DFT results

In3As2P (Cmc21)
functional: DFT-r2SCAN
average electron effective mass: 0.03 mₑ

Rh₅V₃ (Amm2, No. 38)
functional: DFT-PBEsol
formation energy: -0.38 eV atom⁻¹

Ge₃Si₈Sn₃ (R3m, No. 160), arsenic substituting for germanium (AsGe) (site 3 of 3), 1 of 9 replaced
functional: PET-OMAD-S (machine-learned potential)
substitutional energy: 0.47 eV

AgAl₂V (P4/mmm, No. 123)
functional: DFT-r2SCAN
density of states N(E) averaged over approximately EF ± 0.4 eV: 0.410 states/eV per atom

SSe₃TaW (P6̄m2, No. 187), bismuth substituting for tantalum (BiTa), 1 of 6 replaced
functional: rVV10
density of states N(E) averaged over approximately EF ± 0.4 eV: 0.361 states/eV per atom

Ag₂Cu₃Pt (Pmmm, No. 47), (110)-oriented surface, slab thickness = 4.4 Å
functional: DFT-PBEsol
remark: doubtful
density of states N(E) averaged over approximately EF ± 0.2 eV: 0.337 states/eV per atom

CaGe₂MgNi (I4̄m2, No. 119), neutral vacancy on the nickel sublattice (VNi), 25 atoms per supercell, pure elements as reference
functional: DFT-HSE06
remark: doubtful: it includes the strain energy of another functional's geometry
E_f: 0.97 eV

LaPdZn₁₁ (P1̄, No. 2), indium substituting for zinc (InZn) (next to 1 Pd and 9 Zn), 1 of 22 replaced
functional: DFT-r2SCAN
substitutional energy: 0.16 eV

C₃MoNbTa₄ (P3m1, No. 156)
functional: OFR2
density of states N(E) averaged over approximately EF ± 0.4 eV: 0.342 states/eV per atom

CuGe₂Zr₆ (P6̄2m, No. 189)
functional: DFT-r2SCAN
mean atomic volume: 20.0 Å³ per atom

α-O₃U (P3̄m1, No. 164), (101̄0)-oriented surface, slab thickness = 19.5 Å
functional: r²SCAN+D3(BJ)
surface energy γ: 0.89 J/m2

ordered Ge₀.₀₆₂₅Si₀.₉₃₇₅ (R3, No. 146)
functional: DFT (LDA)
remark: doubtful
density of states N(E) averaged over approximately EF ± 0.4 eV: 0.170 states/eV per atom

MgO₄W (C2/c, No. 15), 2D sheet, 2-layer-thick film
functional: r²SCAN+rVV10
computed energy band gap: 4.42 eV
experiment: bulk MgO4W (wolframite, monoclinic, P2/c): band gap = 4.06 eV

CIn₂OY₆ (Fm3̄m, No. 225), neutral vacancy on the yttrium sublattice (VY), cell size N_atoms = 30
functional: DFT-r2SCAN
density of states N(E) averaged over approximately EF ± 0.4 eV: 0.354 states/eV per atom

NbS₂Te₂W, selenium substituting for sulfur (SeS) (next to 2 Nb and 1 W) in a sheet, 1 of 12 replaced
functional: r²SCAN+SOC
remark: doubtful: the cells may differ in a second way, such as a distortion that only some of them made, so their differences needn't come from the stated change
density of states N(E) averaged over approximately EF ± 0.4 eV: 0.479 states/eV per atom

Fe₅PdPt (Cm, No. 8)
functional: SevenNet-0 (machine-learned potential)
remark: doubtful: the cell and its end members may not have kept one structure
E_mix (ref. PdPt₆ and PdFe₆, both C2/m): -112.1 meV per atom

Ca₄MgO₆Sr (C2/m, No. 12)
functional: SCAN
computed energy band gap: 4.32 eV

IrPTe (P2₁/c, No. 14), carbon substituting for phosphorus (CP), 1 of 8 replaced
functional: DFT-PBEsol
substitutional energy: 4.29 eV

N₄Nb₂TiZr (P3m1, No. 156), (112̄0)-oriented surface, slab thickness = 4.5 Å
functional: DFT-PBEsol
surface energy γ: 2.75 J/m2

BBaBiO₄ (P1̄, No. 2), neutral vacancy on the boron sublattice (VB), cell size N_atoms = 28
functional: PBEsol+D3(BJ)
total magnetization of the cell: 1 μB
max. atomic spin moment ms: 0.495 μB

BIrNSr (P4/nmm, No. 129)
functional: optB88-vdW
density of states N(E) averaged over approximately EF ± 0.2 eV: 0.424 states/eV per atom

Hg₂MgSTe₂ (Cm, No. 8), neutral mercury-on-magnesium antisite (HgMg), 36 atoms per supercell, pure elements as reference
functional: DFT-r2SCAN
E_f: 1.98 eV

Ba₃KNb₄O₁₂ (P4/mmm, No. 123), carbon substituting for oxygen (CO) (site 3 of 3), 1 of 24 replaced
functional: WC
density of states N(E) averaged over approximately EF ± 0.4 eV: 0.185 states/eV per atom

MnPt3Cu (Cmcm)
functional: DFT-r2SCAN
remark: not the ground state
net magnetization: 0.90 μ_B/atom

Br₆CaNa₂Sn (R3, No. 146), neutral hydrogen in an interstitial position (Hᵢ), 30 atoms per supercell, pure elements as reference
functional: DFT-PBEsol
E_f: 1.88 eV

Ge₇Mn₂Y₃ (P2/m, No. 10), neutral germanium-on-manganese antisite (GeMn), cell size N_atoms = 24
functional: DFT-r2SCAN
average outward relaxation of the first-neighbor shell around the defect: 0.185 Å
largest atomic shift in the host crystal: 0.371 Å

NbNiO₄ (I4₁md, No. 109)
functional: DFT-PBEsol
lattice parameter along the a axis: 6.558 Å
c-axis length: 5.817 Å
calculated density: 5.725 g/cc
average distance from each atom to its closest neighbor: 1.914 Å
minimum nearest-neighbour distance: 1.905 Å

F₆InPt (P1̄, No. 2), neutral vacancy on the indium sublattice (VIn), 32 atoms per supercell, pure elements as reference
functional: DFT-HSE06
remark: doubtful: it includes the strain energy of another functional's geometry
E_f: 3.61 eV

CaO₃Sr₂ (Fddd, No. 70), scandium substituting for calcium (ScCa), 1 of 4 replaced
functional: DFT-r2SCAN
lattice parameter along the a axis: 7.087 Å
cell parameter along the b axis: 10.03 Å
c-axis length: 21.23 Å
average distance from the dopant site to its 6 nearest neighbors: 2.258 Å
relative change in mean atomic volume: -2.575 %

Ti3Ni2Au3 (P-62m), Hf substituting for Ti, 1 in 9
functional: optB88-vdW
remark: doubtful: the average over energy may be far from the value at the Fermi level itself, and can even change the other way
density of states N(E) averaged over approximately EF ± 0.4 eV: 0.856 states/eV per atom

TiMo3S6Se2 (Pmm2), neutral Se vacancy, 48-atom cell, from the pure elements
functional: DFT (LDA)
remark: doubtful: it includes the strain energy of another functional's geometry
E_f: 3.17 eV

CaAsSe3 (P1), Si substituting for As (site 1 of 2), 1 in 6
functional: DFT-HSE06
computed E_LUMO − E_HOMO: 1.021 eV
total magnetization of the cell: 1 μB
max. atomic spin moment ms: 0.202 μB